{"formula": "GaBP2", "sg": "P3m1, trigonal", "case": "at 6 GPa", "xc": "r2SCAN+rVV10", "volume [Å³/atom]": 15}
{"formula": "BN", "sg": "F-43m, cubic", "case": "at 16 GPa", "xc": "PET-MAD-S 1.6 (machine-learned potential)", "volume [Å³/atom]": 6, "measured": "BN (F-43m) at ambient pressure: volume = 5.91 Å³/atom (diffraction)"}
{"formula": "Ru3TaTi2", "sg": "P4/mmm, tetragonal", "xc": "DFT (PBEsol)", "remark": "doubtful", "density of states within about 0.2 eV of the Fermi level [states/eV per atom]": 0.528}
{"formula": "GaRhRuNb", "sg": "P4mm, tetragonal", "xc": "DFT (PBE)", "density of states within about 0.2 eV of the Fermi level [states/eV per atom]": 0.709, "mean Fermi velocity [10⁵ m/s]": 3.727}
{"formula": "tetragonal TiPbO3", "case": "+2.4% biaxial strain in the (001) plane", "xc": "DFT (PBEsol)", "elastic constant C11 [GPa]": 228.9, "elastic constant C12 [GPa]": 91.24, "elastic constant C13 [GPa]": 68.12, "elastic constant C33 [GPa]": 91.87, "elastic constant C44 [GPa]": -147.4, "measured": "unstrained TiPbO3 (P4mm): C11 = 235 GPa (single crystal, Brillouin scattering), C12 = 101 GPa (Brillouin scattering), C13 = 77 GPa (single crystal, Brillouin scattering), C33 = 60 GPa (single crystal, Brillouin scattering); unstrained TiPbO3 (perovskite, P4mm): C44 = 65 GPa (300 K, Brillouin scattering)"}
{"formula": "AlB2N2P", "sg": "I-4m2", "case": "-1.2% uniaxial strain along [100]", "xc": "DFT (PBEsol)", "lowest optical phonon at the zone centre (negative if imaginary) [cm⁻¹]": 276.9, "mean lattice thermal conductivity at 300 K [W/(m K)]": 78.73, "lattice thermal conductivity across the c axis at 300 K [W/(m K)]": 88.26, "mean lattice thermal conductivity at 300 K with a single isotope of each element [W/(m K)]": 81.28}
{"formula": "Hf2TiZrN4", "sg": "I-4m2", "xc": "r2SCAN meta-GGA", "formation energy [eV/atom]": -1.9}
{"formula": "β-Li3N", "sg": "P6_3/mmc, hexagonal", "case": "+1.5% uniaxial strain along [1-100]", "xc": "DFT (PBEsol)", "shear modulus (Hill average) [GPa]": 45.47, "Young's modulus (Hill average) [GPa]": 110.9, "energy relative to the unstrained cell [meV/atom]": 0.573, "uniaxial stress, positive in tension [GPa]": 1.419, "Poisson's ratio (Hill average)": 0.219}